DFT results

scheelite-type yttrium arsenate (I41/a) by HSE06 hybrid DFT → theoretical electronic band gap 6.1 eV
Li2ZnB2O5 (P21) by an optimally tuned hybrid with spin-orbit coupling → theoretical electronic band gap 8.2 eV
γ-triphosphorus pentanitride (Imm2) by r2SCAN meta-GGA → theoretical electronic band gap 3.2 eV [experiment: P3N5 (amorphous): optical gap 5.1 eV (film, approximate value)]
vanadium(III) chloride (P-1) by r2SCAN+U+rVV10 → theoretical electronic band gap 1.4 eV [experiment: VCl3 (R-3): band gap 2.08 eV (film, 1 layer, 4.3 K, scanning tunnelling spectroscopy)]
Ni2TaTe2S (P21/m) by r2SCAN+rVV10 → theoretical electronic band gap 0.0 eV
CuLi5S3 (P3m1) by HSE06 hybrid DFT → theoretical electronic band gap 3.2 eV
Sr2BeP2 (P21/c) by HSE06 hybrid DFT → theoretical electronic band gap 1.7 eV
tetragonal O3PbV by HSE06 hybrid DFT → theoretical electronic band gap 3.1 eV
Mn2NaP2 (I4/mmm) by r2SCAN meta-GGA → theoretical electronic band gap 0.0 eV
BiBrPt (P213) by HSE06 hybrid DFT → theoretical electronic band gap 0.0 eV
CaNi4In (F-43m) by DFT (PBE) → theoretical electronic band gap 0.0 eV
BaF7HgLu (I4mm) by HSE06 hybrid DFT → theoretical electronic band gap 4.7 eV